Calculated properties

GGA-PBEsol gives NiCO3 (space group R-3c) (-0.5% biaxial strain in the (0001) plane) a magnetic moment per atom of 0.00 μB/atom.
r²SCAN predicts that eta-AuSn$_{4}$ (space group Ccce) has a heat of formation of 0.03 eV atom⁻¹. Experiment gives AuSn4 (Aea2) a formation enthalpy of -39.5 kJ/mol (by solution calorimetry).
GGA-PBE predicts that SrPbNd$_{4}$O$_{8}$ (strontium lead neodymium oxide) (space group Amm2) (+1.5% biaxial strain parallel to (010)) (remark: doubtful: the reference from which the result counts may be unsound) has a total energy per atom referenced to zero strain of -14.53 meV/atom.
GLLB-SC gives PbSrTi2O6 (space group P4mm) (-3% uniaxial strain along [110]) a calculated lowest direct bandgap of 4.179 eV.
GGA-PBE gives Hg$_{2}$SeTe (space group R$\bar{3}$m) (remark: doubtful: it includes the strain energy of another functional's geometry) a heat of formation of -0.02 eV atom⁻¹.
PET-OMat-S (machine-learned potential) predicts that GeSiO$_{4}$ (space group C2) (-0.75% biaxial strain parallel to (001)) has a total energy per atom referenced to zero strain of 0.347 meV/atom and a ⟨σ$_{∥}$⟩ (tension positive) of -0.475 GPa.
GGA-PBE gives Al2PAs (space group P-4m2) (-1.2% biaxial strain in the (001) plane) (remark: without LO-TO splitting) an ω$_{max}$(Γ) of 409 1/cm.
rev-vdW-DF2 predicts that WReTe$_{4}$ (tungsten rhenium telluride) (space group P$\bar{6}$m2) has a magnetic moment per atom of 0.07 μB/atom.